First-principles data

We ran DFT (PBEsol) on Nb2Co2Al (Immm) and found that its elastic Debye temperature θ$_D$ is 386.2 K.
When monoclinic Hf$_4$TeSe$_3$ (C2, no. 5) (+0.8% biaxial strain in the (010) plane) is calculated with SCAN+rVV10, the cell volume per atom is 20 A^3/atom.
When orthorhombic CaCrOF$_4$ (Fdd2, no. 43) is calculated with DFT (r2SCAN), the max. atomic spin moment m$_s$ is 2.090 μ_B.
We ran r²SCAN+rVV10 on CrPt3Se8 (C2/m) (remark: doubtful: it includes the strain energy of another functional's geometry) and found that its enthalpy of formation is -0.5 eV atom⁻¹.
We ran DFT (r2SCAN) on triclinic Cu$_3$AgPb$_2$S$_4$Se$_2$ (P1, no. 1) and found that its mass density is 5.959 g/cm³, its mean NN distance is 2.368 Å, its lattice constant a is 6.482 Å, its lattice parameter b is 7.017 Å, its lattice parameter c is 7.031 Å and its average of the 4 shortest interatomic distances from the Pb site is 2.787 Å.
When L21 MnCo$_2$Si (-1% biaxial strain in the (111) plane) is calculated with DFT (PBEsol), the lattice constant a is 5.535 Å, the mass density is 7.872 g/cm³, the mean NN distance is 2.387 Å, the minimum first-shell coordination distance d$_{min}$ of Mn is 2.389 Å, the d$_{max}$ from Mn to its first coordination shell is 2.418 Å and the (111) out-of-plane strain is 0.635 %. When unstrained MnCo2Si (Heusler, Fm-3m) is measured, a = 5.645 Å.
We ran DFT (r2SCAN) on orthorhombic V$_3$PtB$_4$ (Pmmm, no. 47) and found that its lattice constant a is 2.976 Å, its lattice parameter b is 3.109 Å, its lattice parameter c is 8.138 Å, its mass density is 8.626 g/cm³ and its mean NN distance is 1.992 Å.
When orthorhombic Zr$_2$Co$_3$NiSi$_4$ (C222, no. 21) is calculated with MS1, the total magnetic moment per atom is 0.1 μB per atom.
We ran hybrid DFT (HSE06) on hexagonal Al$_4$SiC$_4$ (P6$_3$mc, no. 186) (at 4.5 GPa) and found that its computed direct band gap is 2.714 eV and its harmonic average of the effective mass of holes over crystal directions is 1.040 mₑ. Experimentally, Al4SiC4 (hexagonal wurtzite-type Al4SiC4, P63mc) at ambient pressure has a smallest direct gap of 3.2 eV (phase modulated spectroscopic ellipsometry).
When trigonal Co$_3$CuAl$_2$ (P3m1, no. 156) (at 4.5 GPa) is calculated with MACE-MPA-0 (machine-learned potential), the cell volume per atom is 12 A^3/atom.
We ran SCAN on rhombohedral Mo$_3$Rh$_2$Cu$_3$ (R32, no. 155) and found that its mean density of states in a window of roughly ±0.2 eV centred on E$_F$ is 0.719 states/eV per atom.
When orthorhombic PtGeS (Pca2$_1$, no. 29) is calculated with DFT (r2SCAN), the enthalpy of formation is -0.7 eV atom⁻¹.
When BaNa2GeSSe3 (Cm) (+2% biaxial strain in the (001) plane, other dimensions held) is calculated with DD-RSH-CAM, the computed direct band gap is 3.496 eV.
When Fe2S3 (P-31c) is calculated with DFT (LDA) (remark: doubtful: it includes the strain energy of another functional's geometry), the enthalpy of formation is -0.7 eV atom⁻¹.
When hexagonal Li$_3$N (P6/mmm, no. 191) (-1.2% biaxial strain in the (0001) plane) is calculated with PBE0, the computed electronic band gap is 2.7 eV. Measurements on unstrained Li3N (P6/mmm) find a band gap of 2.2 eV (300 K).
We ran MACE-MPA-0 (machine-learned potential) on HfGeO4 (Cmmm) (remark: without LO-TO splitting) and found that its highest optical phonon frequency at Γ is 763 1/cm.